First-principles data

rVV10 gives Na2H6PtO6 (space group P-3) a mean atomic volume of 9.0 Å^3/atom. When Na2H6PtO6 (P-3) is measured, the volume is 9.33 Å³/atom (diffraction).

HSEsol gives YNi4Sn (space group Cmmm) a mean atomic volume of 14.6 Å^3/atom.

GGA-PBEsol predicts that Na3WO3F3 (space group R3) (+2.4% uniaxial strain along [0001]) has a mean atomic volume of 13.5 Å^3/atom.

Stillinger-Weber (force field) predicts that ordered Cd0.75Hg0.25Te (space group R3m) has a mean atomic volume of 33.9 Å^3/atom.

GGA-PBEsol predicts that In2SeBr6 (space group I4/m) has a mean atomic volume of 29.4 Å^3/atom.

PET-OMat-S (machine-learned potential) gives Mn2CoZn (space group P4mm) (-1.5% isotropic strain within the (100) plane) a mean atomic volume of 11.7 Å^3/atom.

GGA-PBEsol predicts that rock-salt YSe (space group Fm-3m) has a mean atomic volume of 23.0 Å^3/atom. When it is measured, the volume is 23.19 Å³/atom (diffraction).

HSE predicts that Ag2CuSbS4 (space group I-42m) has a mean atomic volume of 22.8 Å^3/atom.